Simulation summary

AlBN2 in R3m by LDA -> volume 8.0 Å³ per atom
monoclinic Nb1 Pt3 S6 Se2 in #10, -1% (100) biaxial strain by GFN1-xTB (tight binding) -> volume 17.0 Å³ per atom
beta-LiAsSe₂ by r2SCAN -> volume 22.6 Å³ per atom; vs experiment: volume = 21.74 Å³/atom (100 K, diffraction)
monoclinic Cd6 Mg1 Se1 Te6 in #8 by r2SCAN -> volume 34.1 Å³ per atom
orthorhombic Au1 In4 in #68 by r2SCAN -> volume 24.9 Å³ per atom
tetragonal Ge1 O2 Pb1 in #99, at 3 GPa by PET-MAD-S 1.6 (machine-learned potential) -> volume 15.8 Å³ per atom
rhombohedral Fe3 Y1 in #166 by MACE-MPA-0 (machine-learned potential) -> volume 15.6 Å³ per atom
fluorite-type SnO2 in Fm-3m by PBEsol -> volume 11.0 Å³ per atom; vs experiment: SnO2 (P42/mnm): volume = 11.97 Å³/atom (diffraction)
rhombohedral In1 Sb1 Se3 in #160 by PET-OMAD-S+D3(BJ) (machine-learned potential) -> volume 24.1 Å³ per atom
Ti4CN3 in Pmmm, at 12 GPa by PBEsol -> volume 9.1 Å³ per atom
L12 Ni₃In by PBEsol -> volume 12.5 Å³ per atom
spinel Y₂ZnSe₄ by PBEsol -> volume 26.1 Å³ per atom
MoSeTe in P-3m1 by PBE+D3(BJ) -> volume 21.9 Å³ per atom
orthorhombic B4 Ge1 Zn1 in #47 by PET-OMat-S (machine-learned potential) -> volume 9.8 Å³ per atom
HfSi2N4 in I-42d by SevenNet-0 (machine-learned potential) -> volume 10.6 Å³ per atom
tetragonal ordered Hf₀.₅Zr₀.₅N in #123 by PET-OMat-S (machine-learned potential) -> volume 11.9 Å³ per atom